At the DFT (r2SCAN) level, Al2BN3 in P63mc, #186 shows a volume of 9.0 Å³ per atom.

At the DFT (PBE) level, ordered In0.25Al0.75As in P-43m, #215 (+2.25% uniaxial strain parallel to [001]) (remark: without LO-TO splitting) shows a highest Γ-point phonon frequency of 352 cm-1.

According to SevenNet-l3i5 (machine-learned potential), ZnSiO3 in Pmn21, #31 has a volume of 14.2 Å³ per atom. When ZnSiO3 (C2/c) is measured, the volume is 11.05 Å³/atom (diffraction).

At the PET-OMAD-S (machine-learned potential) level, Hf5Nb2N7 in C2/m, #12 shows a G_Hill of 145.0 GPa, an isotropic Young's modulus in the Voigt–Reuss–Hill (VRH) scheme of 365.9 GPa, a νH of 0.262, a longitudinal wave speed cL in a polycrystal of 5.992 km s⁻¹, an isotropic aggregate VS of 3.405 km s⁻¹ and an elastic-constant Debye temperature TD of 504.4 K.

According to DFT (PBE), Cs2AgSbI6 in P4/mmm (-0.75% uniaxial strain along [110]) has a volume of 45.5 Å³ per atom.

At the DFT (r2SCAN) level, B20 OsSi shows a mh* (harmonic average over directions) of 0.969 m_0.

At the hybrid DFT (HSE06) level, ordered W0.25Mo0.75S2 in P-6m2, #187 shows a calculated energy band gap of 1.39 eV.

At the PBEsol+U level, HfSn3O8 in C222, #21 (remark: doubtful) shows a mh* (harmonic average over directions) of 2.886 m_0.

According to PBE+D3(BJ), ordered BiTe0.5Se0.5 in P3m1, #156 (under biaxial strain of -1% in the (0001) plane) has a cell length a of 4.281 Å, a c-axis lattice parameter of 23.43 Å, a crystallographic density Dx of 8.368 g cm⁻³, an avg. NN distance rNN of 3.010 Å, a shortest Se–X distance (X in the first shell) of 2.894 Å and a longest Se–X distance (X = first-shell neighbor) of 3.109 Å.

According to DFT (PBE), ordered Hf0.4Zr0.2Ti0.4N in I4/mmm, #139 has a calculated energy band gap of 0.00 eV.

At the DFT (PBE) level, SnGeSe4 in I-4 (+1.5% biaxial strain in the (001) plane, other dimensions held) shows a static dielectric constant of 10.3.

At the DFT (r2SCAN) level, CaZnSi2O6 clinopyroxene shows an effective mass of electrons of 0.42 m_0.

According to Stillinger-Weber (force field), CdHgZnSe3 in C2221 has a G_Hill of 25.08 GPa, an isotropic Young's modulus in the Voigt–Reuss–Hill (VRH) scheme of 65.56 GPa, a Γ-point frequency of the computational cell's topmost phonon branch of 306.5 cm-1, a relative energy E_rel (reference: Imm2 ordering) of 0.283 meV/atom, a νH of 0.307 and a longitudinal wave speed cL in a polycrystal of 3.714 km s⁻¹.

At the PW91 level, HfZrN2 in P4/nmm (-3.6% biaxial strain in the (110) plane) shows a calculated energy band gap of 0.00 eV.

At the RPBE level, ScAl5N6 in R32, #155 shows a calculated energy band gap of 2.85 eV.

According to DFT (LDA), CeO2 in I41/amd has a crystallographic density Dx of 5.491 g cm⁻³, an avg. NN distance rNN of 2.209 Å, a cell length a of 4.233 Å, a c-axis lattice parameter of 11.62 Å and a shortest interatomic distance involving Ce of 2.209 Å. Experiment gives CeO2 (Fm-3m) a density of 7.2 g/cm³ (theoretical (fully dense)).